DFT results

crystal, symmetry, case, measured, method, result
AlLi₂Rh, "F-43m, cubic", on the lattice of Li2RhGa, -, PBEsol, density of states within about 0.2 eV of the Fermi level 0.325 states/eV per atom; mean Fermi velocity 7.908 10⁵ m/s
antiperovskite La3InN, Pm-3m, -, -, MACE-MPA-0 (machine-learned potential), energy of formation -0.90 eV per atom
antifluorite sodium selenide, -, -, volume = 26.31 Å³/atom (diffraction), PBE, volume 26.8 Å³ per atom
CdSe₂Zn, "Cm, monoclinic", -, -, Stillinger-Weber (force field), energy of mixing from CdSe and ZnSe in the P63mc structure 16.13 meV/atom